First-principles data

formula	space group	theory	calculated E_gap [eV]	expt.
Li5Co3N3	P-62m	r²SCAN	0.00	-
YKCs₂Br₆	#15	HSE	5.55	-
Ga₃Ir₄Sc	#229	r²SCAN	0.00	-
PtNaRbTe₂	#59	r²SCAN+rVV10	0.75	-
InZnNi₃Ca	#189	r²SCAN	0.00	-
Ag₂Cs₄Te₃	#63	HSE	2.76	-
MgF2·5H2O	C2/c	DD-r²SCANH	11.41	-
ordered Sr₀.₅Ca₀.₅S	#186	HSE	3.42	-
WGdBa₂O₆	#225	HSE	0.27	-
CsAgCl2	Cmcm	HSE	3.82	optical gap = 4.17 eV (powder, UV-vis spectrum)
RhInI₆	#148	HSE	1.04	-
B1 CsF	-	r²SCAN0	8.46	band gap = 10.0 eV